rock-salt CaS (space group Fm-3m), +1.2% uniaxial strain along [001]; GGA-PBE; volume 23.5 Å³/atom; vs experimental value: unstrained CaS (Fm-3m): volume = 23.03 Å³/atom (diffraction)
fluorite-type CoSi2 (space group Fm-3m), at 4 GPa; GGA-PBEsol; volume 12.2 Å³/atom; vs experimental value: CoSi2 (Fm-3m) at ambient pressure: volume = 12.87 Å³/atom (diffraction)
VTiNbN3 (space group I4mm); GGA-PBEsol; volume 9.5 Å³/atom
Se4 Sn1 Zr1 (space group I-4); GGA-PBEsol; volume 30.4 Å³/atom
C2 Ge1 Si1 (space group R3m); optB88-vdW; volume 12.0 Å³/atom
Cd1 Hg1 Se1 Te1 (space group Pmm2); PET-OMAD-S (machine-learned potential); volume 31.4 Å³/atom
AlB2-type MgB2 (space group P6/mmm), -2.4% biaxial strain in the (11-20) plane; GGA-PBE; volume 9.2 Å³/atom; vs experimental value: unstrained MgB2 (P6/mmm): volume = 9.68 Å³/atom (diffraction)
Al4SbP3 (space group P-43m); GGA-PBE; volume 22.9 Å³/atom
C15 SrIr2; r²SCAN+SOC; volume 19.0 Å³/atom
Ag2Sn (space group Fm-3m); GGA-PBE; volume 23.4 Å³/atom
fcc Cu; r²SCAN; volume 11.4 Å³/atom; vs experimental value: volume = 11.83 Å³/atom (diffraction)
Al3 W2 (space group I4/mmm); r²SCAN; volume 15.3 Å³/atom
Al3 N4 Sc1 (space group P3m1); GGA-PBEsol; volume 11.4 Å³/atom
N1 Nb1 Ru1 (space group P4/nmm); GGA-PBEsol; volume 12.4 Å³/atom
2H-SiC (space group P63mc), +2% biaxial strain in the (0001) plane; GFN1-xTB (tight binding); volume 11.7 Å³/atom; vs experimental value: unstrained SiC (P63mc): volume = 10.34 Å³/atom (diffraction)
Ta3NbC2 (space group P3m1); GGA-PBEsol; volume 13.7 Å³/atom
Cd1 Mg3 Te4 (space group P-43m); GGA-PBEsol; volume 33.6 Å³/atom
Al5 Mo1 Rh1 W1 (space group P4/mmm); PET-OMat-S (machine-learned potential); volume 15.1 Å³/atom
CsCl-type CsBr; DFT-LDA; volume 35.3 Å³/atom
3R-CaGe2; rev-vdW-DF2; volume 24.4 Å³/atom
rocksalt SnAs (space group Fm-3m), at 3 GPa; optB88-vdW; volume 24.3 Å³/atom
B1 SrS; GGA-PBEsol; volume 26.7 Å³/atom; vs experimental value: volume = 27.14 Å³/atom (diffraction)
AuCu3-type LaPd3; r²SCAN; volume 18.5 Å³/atom; vs experimental value: volume = 18.85 Å³/atom (diffraction)
B3 BeSe; r²SCAN; volume 17.2 Å³/atom